DFT results

Cu2NiO3 [Pmmn], (100) surface, 5.9 Å film / HSE06 (remark: not the ground state; doubtful) / computed band gap 0.59 eV
tetragonal Co2SiZn [P4/mmm], (110) surface, t_film = 11.4 Å / LDA / computed band gap 0.00 eV
cubic AlCoHgRh [F-43m] / r²SCAN / computed band gap 0.00 eV
orthorhombic Cu2SSe2Si [Cmc2_1] / LDA / computed band gap 0.67 eV
BaInAs [Pnma] / rMS-RPBEl / computed band gap 0.00 eV
cubic CuMgPdZr [F-43m] / LDA / computed band gap 0.00 eV
RhNi2Te6 [P-31m], (11-20) surface, 13.4 Å film / PBEsol / computed band gap 0.00 eV
ThCuPO [P4/nmm] / HSE06 / computed band gap 0.00 eV
AgCuHfIn, (110) thin film, approximately 14 Å thick, with Li on the outermost Ag sites / HSE06 / computed band gap 0.00 eV
monoclinic CFe2Ge2LaY [Cm] / HSEsol / computed band gap 0.00 eV
tetragonal CaCs2F4 [I4/mmm], (001) surface, t_film = 22.1 Å / HSE06 / computed band gap 6.89 eV
orthorhombic perovskite InO3Y, (100) surface, t_film = 8.7 Å / HISS / computed band gap 4.04 eV; vs expt.: bulk InO3Y (P63cm): band gap = 3.8 eV (powder, diffuse reflectance edge)
Sr3MgIn [Cmcm], (001) surface, 5.8 Å film / r²SCAN / computed band gap 0.00 eV
orthorhombic SbScTe [Pnma], (010) surface, t_film = 6.1 Å / optB88-vdW / computed band gap 0.00 eV
monoclinic Cd5SSe4 [C2/m] / PBEsol / computed band gap 0.00 eV
monoclinic S2Se6Sn3Ta [P2/m], 2D sheet, 1L / HSE06+D3(BJ) / computed band gap 0.00 eV